Simulation summary

At the BLYP level, AuRhNb6 (space group Pm-3, #200) shows a density of electronic states g(E) within roughly 0.2 eV on either side of the Fermi level of 1.091 states/eV per atom.
According to PET-MAD-S 1.6 (machine-learned potential), Au4Mg3Ca (space group P4/mmm, #123) has a cell volume per atom of 19 Å³ per atom.
According to HSE06, GaAl2N3 (space group Imm2) (+0.75% uniaxial strain along [001]) has a theoretical band-gap energy of 4.5 eV. Experimentally, GaAl2N3 (alloy, P63mc) has a band gap of 4.87 eV (film, optical transmittance and reflectance).
At the PET-OMat-S (machine-learned potential) level, Cd6S3Se2Te (space group P-4m2) shows a VRH shear modulus G of 15.04 GPa, a Young's modulus (Voigt–Reuss–Hill average) of 40.70 GPa, a single-crystal elastic constant C11 of 72.66 GPa, a single-crystal elastic constant C12 of 26.46 GPa, a single-crystal elastic constant C13 of 40.22 GPa and a single-crystal elastic constant C33 of 57.70 GPa.
At the r2SCAN level, IrGe (space group Pnma) shows an E_form of -0.3 eV/atom. As measured, it has a formation enthalpy of -66.21 kJ/mol (direct synthesis calorimetry).
At the HSE06 level, germanium(IV) sulfide (GeS2) (space group P3121, #152) ((0001) plane strained biaxially by +0.75%) shows a theoretical band-gap energy of 3.0 eV. Experiment gives unstrained GeS2 (phase not stated) a band gap of 3.4 eV.
At the HSE06 level, Mg2C3 (space group C2/m) shows a theoretical minimum direct band gap of 3.113 eV.
According to PBEsol, TiYP2 (space group R-3m, #166) has a cell volume per atom of 18 Å³ per atom.
According to rVV10, CaHgAsCl (space group R-3m) has a single-crystal elastic constant C44 of 9.48 GPa and a Voigt-Reuss-Hill Poisson ratio ν_VRH of 0.365.
According to rSCAN, IrRh5 (space group P4/mmm, #123) has a density of electronic states g(E) within roughly 0.2 eV on either side of the Fermi level of 1.182 states/eV per atom.
At the r2SCAN level, HfTiWC2 (space group R3m) shows a density of electronic states g(E) within roughly 0.2 eV on either side of the Fermi level of 0.258 states/eV per atom.
At the PBEsol level, CoSn2 (space group Fm-3m) (+0.5% biaxial strain in the (001) plane) shows a density of electronic states g(E) within roughly 0.2 eV on either side of the Fermi level of 0.575 states/eV per atom, an average v_F of 5.657 10⁵ m/s, an energy relative to the unstrained structure of 0.584 meV atom⁻¹ and a mean in-plane stress (negative in compression) of 0.979 GPa.
According to r2SCAN, Pt2WV (space group Cmmm, #65) has a density of electronic states g(E) within roughly 0.2 eV on either side of the Fermi level of 0.783 states/eV per atom, an average v_F of 3.892 10⁵ m/s, a Drude plasma energy ħω_p averaged over directions of 5.939 eV and a mean ρ_0 × λ over crystal directions of 8.079 10⁻¹⁶ Ω m².
According to HSE06+D3(BJ), Sb4Se3 (space group R-3m, #166) has an E_form of -0.2 eV/atom.
At the PBEsol level, stannite-type HgCu2GeTe4 shows an incompressibility of 54 GPa.
At the PBEsol level, CsRb5Au2Br4 (space group C2/m) (-0.5% biaxial strain in the (001) plane) shows a static k value of 6.
According to SevenNet-l3i5 (machine-learned potential), LuIrCoIn (space group F-43m) has a cell volume per atom of 17 Å³ per atom.
At the HSE06 level, PdRuSc2 (space group Fm-3m, #225) shows a density of electronic states g(E) within roughly 0.2 eV on either side of the Fermi level of 0.258 states/eV per atom and an average v_F of 6.042 10⁵ m/s.
According to v2-sregTM, Ir2CoAl3 (space group P-3m1) has a theoretical band-gap energy of 0.0 eV.
At the PBEsol level, SnPdTi (space group P63/mmc, #194) shows a theoretical band-gap energy of 0.0 eV.
At the r²SCAN+D3(BJ)-ATM level, calcium tungsten oxide (CaWO4) (space group P2/c, #13) shows a static k value of 13. When CaWO4 (I41/a) is measured, the static permittivity is 10.7 (powder, microwave permittivity measurement).
According to BEEF-vdW, InAl (space group P21/m) (on the lattice of InSn) has a density of electronic states g(E) within roughly 0.2 eV on either side of the Fermi level of 0.503 states/eV per atom and an average v_F of 9.324 10⁵ m/s.
According to LAK, Heusler InNi2Zr (space group Fm-3m, #225) has a cell volume per atom of 16 Å³ per atom.
At the WC level, Hf4GaP (space group I422) shows an E_form of -0.8 eV/atom.